According to r2SCAN, rhombohedral TiRu₄NiAl₂ in R3̄m has a V/N of 13 Å³/atom.
At the HSEsol level, monoclinic C₈H₂Cl₄O₄ in C2/m (cell parameters taken from C₈H₂Br₄O₄) shows a computed smallest valence-to-conduction band gap at the same k-point of 4.665 eV.
At the HSE06 level, orthorhombic RuW₃Ni₂Ag₂Al₈ in Fmmm shows a bulk modulus K of 161 GPa.
At the HSE06 level, tetragonal MgZr₂Mo in P4/mmm shows a computed E_g of 0.0 eV.
According to HSE06, orthorhombic Ag₂CuSbSe₄ in Amm2 has a DOS within ~0.4 eV of E_F of 0.357 states/eV per atom.
At the rev-vdW-DF2 level, monoclinic WSn₂S₆ in C2/m (-1% uniaxial deformation along [010]) shows a DOS within ~0.2 eV of E_F of 0.544 states/eV per atom, a strain-induced change in total energy of 0.858 meV per atom and a σ (uniaxial, tension positive) of -1.009 GPa.
According to r2SCAN+D4, C3H5N3O8 in Cmc21 (at 2 GPa) has a V/N of 9 Å³/atom. As measured, C3H5N3O8 (Cmc21) at ambient pressure has a volume of 10.48 Å³/atom (293 K, diffraction).
According to HSE12, Au5Sn in P2/m (remark: doubtful) has a computed E_g of 0.0 eV. Experimentally, Au5Sn (R32) has a band gap of 0 eV (a metal, no gap).
At the r2SCAN level, trigonal Zr₂RhCu₃Al₂ in P3m1 shows a mass per unit volume of 7.021 g/cm³, a mean distance to the closest neighbouring atom of 2.576 Å, a unit cell dimension a of 4.209 Å, a cell length c of 8.169 Å and a mean distance between the zirconium site and the 14 closest atoms of 2.942 Å.
According to HISS, monoclinic PdNi₃Sn₃ in Cm has a computed E_g of 0.0 eV.
At the HISS level, Ca8Co in Fm-3m (remark: without LO-TO splitting) shows a maximum zone-center phonon frequency (no LO-TO splitting) of 192 cm⁻¹.
At the vdW-DF2 level, MgPb3Sn2Se6 in P3m1 (remark: doubtful) shows an electron effective mass m* of 0.24 m_0.